compound	symmetry	system	experimental value	functional	remark	surface energy γ [J/m²]
InAl3AsBi3	Cm	(010) surface, 11.1 Å film	-	LDA	doubtful: it includes the strain energy of another functional's geometry	0.50
SrSi$_2$ (strontium disilicide)	R$\bar{3}$m	(11$\bar{2}$0) slab, film thickness 3.9 Å	-	PBEsol	-	0.82
rocksalt gadolinium(III) nitride(001)	-	film thickness 15.0 Å	-	SevenNet-l3i5 (machine-learned potential)	-	0.80
orthorhombic iron ditelluride(010)	-	film thickness 9.2 Å	-	PBEsol	-	1.08
TiAs (titanium monoarsenide)	P6$_3$/mmc	(11$\bar{2}$0) slab, film thickness 3.6 Å	-	r2SCAN+rVV10	doubtful: it includes the strain energy of another functional's geometry	1.15
alpha-moly disilicide(001)	-	film thickness 7.8 Å	-	LDA	doubtful: it includes the strain energy of another functional's geometry	2.71
α-quartz GeO2	P3221	(0001) surface, 19.0 Å film	-	PBEsol	-	0.60
TiNbGeSi$_3$(100)	C2	film thickness 8.4 Å	-	PBE	doubtful: it includes the strain energy of another functional's geometry	1.78
Ti2InN3	P-3m1	(10-10) surface, 5.3 Å film	-	PBE	doubtful: it includes the strain energy of another functional's geometry	1.22
Cd2SSe	Pmn21	(100) surface, 6.3 Å film	-	PET-MAD-S 1.6 (machine-learned potential)	-	0.40
MgZnSSe(11$\bar{2}$0)	P3m1	film thickness 4.0 Å	-	RPBE+D3	doubtful: it includes the strain energy of another functional's geometry	0.44
PdNiGeSi(110)	Pmm2	film thickness 9.4 Å	-	r²SCAN	doubtful: it includes the strain energy of another functional's geometry	0.75
3C-metallic silver(001)	-	film thickness 14.2 Å	Ag (Fm-3m): mean surface energy 1.12 J/m² (at the melting point)	SCC-DFTB (tight binding)	-	1.19
NaNbS$_2$ (sodium niobium sulfide)	P6$_3$/mmc	(10$\bar{1}$0) slab, film thickness 11.8 Å	-	MACE-MPA-0 (machine-learned potential)	-	0.94
Mo (molybdenum)	Im$\bar{3}$m	(110) slab, film thickness 4.5 Å	Mo (Im-3m): mean surface energy 3 J/m²	MEAM (force field)	-	2.84
Cu$_4$Al$_3$ intermetallic	R$\bar{3}$m	(11$\bar{2}$0) slab, film thickness 5.4 Å	-	r²SCAN	doubtful: it includes the strain energy of another functional's geometry	1.30
O3-potassium chromium disulfide(11$\bar{2}$0)	-	film thickness 3.6 Å	-	CHGNet 0.3.0 (machine-learned potential)	-	0.11
NiCuAl intermetallic	I4mm	(100) slab, film thickness 4.4 Å	-	PBEsol	-	2.20
ordered AlP$_{0.5}$As$_{0.5}$(11$\bar{2}$0)	R3m	film thickness 7.9 Å	-	SCAN	doubtful: it includes the strain energy of another functional's geometry	0.94
pyrite-type NiS2	Pa-3	(001) surface, 11.0 Å film	-	LDA	doubtful: it includes the strain energy of another functional's geometry	0.52
PdSeS(100)	Pca2$_1$	film thickness 11.7 Å	-	PBEsol	-	0.64
wurtzite aluminium arsenide(10$\bar{1}$0)	-	film thickness 10.4 Å	-	LDA	-	0.79
Cd$_3$SeTe$_2$(11$\bar{2}$0)	P3m1	film thickness 8.9 Å	-	LDA	-	0.34
CoNiGeSi(110)	Pmm2	film thickness 6.7 Å	-	PBE	doubtful: it includes the strain energy of another functional's geometry	0.99
Cu$_2$AlN$_2$I(100)	I$\bar{4}$m2	film thickness 5.7 Å	-	PET-OMAD-S (machine-learned potential)	-	0.77
WSiC2	R3m	(11-20) surface, 9.3 Å film	-	r²SCAN	doubtful: it includes the strain energy of another functional's geometry	2.07
CoNi$_2$Si$_6$ (cobalt nickel silicide)	P$\bar{3}$m1	(11$\bar{2}$0) slab, film thickness 7.5 Å	-	PBEsol	-	1.60
zinc-blende GaBi	F-43m	(110) surface, 4.6 Å film	-	PBE	-	0.26
NbIrSi (niobium iridium silicide)	Pnma	(001) slab, film thickness 3.6 Å	-	PBEsol	-	2.79
Sr3Hg2	P4/mbm	(100) surface, 9.1 Å film	-	PBE	-	0.48
CuPt-ordered Ga$_{0.5}$Al$_{0.5}$As(11$\bar{2}$0)	-	film thickness 8.0 Å	-	PET-OMat-S+D3(BJ) (machine-learned potential)	-	0.88
Ge$_3$C(11$\bar{2}$0)	R3m	film thickness 5.4 Å	-	LDA	-	0.91